Crystal  Space group  Theory  Result  lab value
rhombohedral Rb6Au2OF  No. 166  r2SCAN+rVV10  width of the hyperbolic frequency range 0.00 eV; interband ε2 averaged over 800–2500 nm 4.3  -
tetragonal Sr2AgZn  No. 123  r²SCAN  atomic volume 29 Å^3/atom  -
triclinic Li6CuB4O10  No. 2  r2SCAN+U  atomic volume 9 Å^3/atom  Li6CuB4O10 (P1): volume = 9.40 Å³/atom (153 K, diffraction)
monoclinic NaBaMnCl6  No. 5  HSE06  calculated bandgap energy 1.9 eV  -
tetragonal IrZnGe  No. 129  r²SCAN  unscreened Drude plasma energy 4.83 eV; smallest principal Drude plasma energy ħω_p 4.28 eV; position of the lowest plasmon resonance 1.13 eV; width of the transparent region above the plasmon frequency 0.00 eV; solar absorptivity of the opaque material 54 %; VLT (10 nm film) 30 %  -
Ag4AuO4  I4/m  r²SCAN  calculated bandgap energy 0.0 eV  -
Cs2Ce3S6  C2/m  r2SCAN+rVV10  Cs-site Vzz -11.7 ×10²¹ V/m²; quadrupole asymmetry parameter for cesium 0.00; modulus of the cesium nuclear quadrupole coupling e²Qq/h 0.969 MHz; highest pure quadrupole resonance frequency of cesium 0.208 MHz  -
monoclinic TaOSe  No. 14  r2SCAN+rVV10  me* at 10° from c 0.31 m_0; effective mass of electrons along the crystallographic b axis 0.39 m_0; conduction-band effective mass 10° off the bc-plane normal 1.6 m_0  -
monoclinic LiPb2B5O10  No. 11  r²SCAN  B/G ratio 1.93; longitudinal sound velocity 4.37 km s⁻¹; shear sound velocity 2.42 km s⁻¹; average sound velocity 2.70 km s⁻¹; Debye temperature θD 358 K; amorphous limit of the lattice thermal conductivity 1.0 W m-1 K-1  -
trigonal YMg2P2  No. 164  r²SCAN  average Bader volume per Y atom 16.4 Å³; average Bader volume per Mg atom 6.2 Å³; average Bader volume per P atom 36.8 Å³  -
orthorhombic Y4RhSn8  No. 25  r²SCAN  shear modulus G 35.5 GPa; elastic modulus (E) 90.7 GPa; negative ratio of transverse to axial strain 0.28; volumetric mass density 7.07 g/cm3; bulk modulus under hydrostatic loading 67.0 GPa; universal elastic anisotropy index 0.25  -
monoclinic Ag3HBr4  No. 4  r2SCAN+rVV10  average Bader volume per Ag atom 20.7 Å³; average Bader volume per H atom 4.5 Å³; average Bader volume per Br atom 31.8 Å³  -